DFT results

PET-OMAD-S (machine-learned potential) predicts that WZ AlAs has a G$_{VRH}$ of 35.32 GPa, an E$_{VRH}$ of 90.76 GPa, an elastic tensor component C$_{11}$ of 121.9 GPa, an elastic tensor component C$_{12}$ of 52.88 GPa, an elastic tensor component C$_{13}$ of 35.54 GPa and an elastic tensor component C$_{33}$ of 141.2 GPa. In the lab, AlAs (F-43m) shows a shear modulus of 42.4 GPa and a Young's modulus of 116 GPa.
GGA-PBEsol predicts that Hf$_3$SiNb$_2$N$_6$ (P$\bar{3}$m1) (+0.5% [11$\bar{2}$0] uniaxial strain) has a calculated band gap of 0.00 eV.
PBE+D3(BJ) predicts that In$_3$Se$_2$S (Cm) (+3% biaxial strain parallel to (001), zero out-of-plane strain) has a strain energy per atom of 13.01 meV atom⁻¹ and an average in-plane stress (σ$_{xx}$ + σ$_{yy}$)/2 (tensile > 0) of 2.327 GPa.
PBE+D3(BJ) gives MoSeTe (R3m) a conduction-band effective mass of 0.53 m_0.
DFT-LDA predicts that YSc2Al2N5 (R3m) (remark: doubtful: the gap is so narrow that the bands may be inverted) has a conduction-band effective mass of 0.31 m_0.
DFT-LDA predicts that Cs2ScInBr6 (Fm-3m) (remark: doubtful: it includes the strain energy of another functional's geometry) has an E$_{form}$ of -1.91 eV per atom.
r²SCAN predicts that LaRhGe$_3$ (I4mm) (biaxially strained by +1% in the (001) plane) has a calculated band gap of 0.00 eV. When unstrained LaRhGe3 (I4mm) is measured, the band gap is 0 eV (a metal, no gap).
PBE+U predicts that tetragonal F4 Li1 Mn1 Na1 (P4<sub>1</sub>22) has an E$_{form}$ of -3.01 eV per atom.
HSE06@PBE predicts that ferroelectric NaNO$_2$ (+1.6% [001] uniaxial strain) has a calculated minimum direct energy gap of 4.554 eV. Measurements on unstrained NaNO2 (Imm2) find an optical gap of 3.14 eV (293 K).
GGA-PBE gives Ta$_6$CN$_2$ (P312) a lowest optical-branch frequency at the BZ center (negative for an imaginary mode) of 118.7 1/cm.
GGA-PBEsol gives GdFe$_2$Si$_2$ (I4/mmm) a net magnetization of 1.40 μ_B/atom.
RPBE gives CrWMoO$_9$ (P2/m) a DOS within ~0.4 eV of E$_F$ of 0.228 states/eV per atom.